Calculated properties

DFT (PBEsol) gives a (100) film of Ti3PdAl2 (about 10 Å thick ({110} on the underlying tetragonal axes), with In for the outermost Al) a computed band gap Eg of 0.0 eV.

rVV10 predicts that a two-dimensional (2D) nanosheet of monoclinic Mo2TaS3Se3 [Cm] (layer number N = 1) has a computed band gap Eg of 0.0 eV.

DFT-LDA gives monoclinic CdNaSbS3 [C2/c] a computed band gap Eg of 1.6 eV.

HSE06 hybrid DFT gives the (10-10) surface of V3Mo3Si2 [R32] (5.8 Å film) a computed band gap Eg of 0.0 eV.

Measurements on bulk VScO4 (I41/amd) find an optical gap of 3.49 eV (77 K, lowest band of the luminescence excitation spectrum). r²SCAN+D3(BJ) gives scheelite VScO4(001) (slab thickness = 13.2 Å) a computed band gap Eg of 2.8 eV.

HSE06 hybrid DFT predicts that trigonal AlCoRhRu(11-20) [P3m1] (slab thickness = 5.4 Å) has a computed band gap Eg of 0.0 eV.

HSE12s predicts that trigonal Sn3Cu2Au(10-10) [P-3m1] (slab thickness = 3.6 Å) has a computed band gap Eg of 0.0 eV.

Experiment gives bulk PtTa (phase not stated) a band gap of 0 eV (a metal, no gap). HSE06 hybrid DFT gives tetragonal PtTa(110) [P4/mmm] (slab thickness = 13.8 Å) a computed band gap Eg of 0.0 eV.